Simulation summary

ordered InGa0.5Al0.5O3 [P-6m2] | HSEsol | calculated band gap: 3.42 eV
C6GeSi5 [P3m1], lattice parameters set to SnSi5C6 values | HSE06@PBE | calculated band gap: 2.69 eV
MoW3Se6Te2, sheet | HSE06@PBE | calculated band gap: 1.83 eV
Co3Ge2Ni [Pm] | PBEsol | calculated band gap: 0.00 eV
ordered Ta1.5Nb0.5O5 [Pm] | PBE0@PBE | calculated band gap: 4.41 eV
CoCu2Ni2 [R3m], at a pressure of 15 GPa | PBEsol | calculated band gap: 0.00 eV
ordered Ge2.5Si0.5N4 [R-3m], under uniaxial strain of -3.6% in the [1-100] direction, other dimensions fixed | HSE06@PBE | calculated band gap: 3.18 eV
rock salt CdS, starting from the Pmmn structure | HSE06 | calculated band gap: 1.25 eV; vs experiment: CdS (hexagonal (greenockite)): band gap 2.42 eV (direct)
zinc blende SeZn [F-43m], (001)-plane biaxial strain: -1% | GW (G₀W₀@PBEsol) | calculated band gap: 2.07 eV; vs experiment: unstrained SeZn (cubic, F-43m): band gap 2.67 eV (300 K)
ordered GaTe0.5Se0.5 [P-6m2], P-6m2 ordering, 5% unlike pairs | PBE0@PBE | calculated band gap: 1.49 eV; vs experiment: GaTe0.5Se0.5 (alloy, monoclinic, C2/m): band gap 1.8 eV (nanostructure, photoluminescence)
BiLiO6Zr2 [P4/mmm] | PBE | calculated band gap: 1.86 eV
cubic O3SrTi [Pm-3m], at a pressure of 6 GPa | GW (G₀W₀@PBE) | calculated band gap: 3.40 eV; vs experiment: O3SrTi (cubic perovskite, Pm-3m) at ambient pressure: band gap 3.2 eV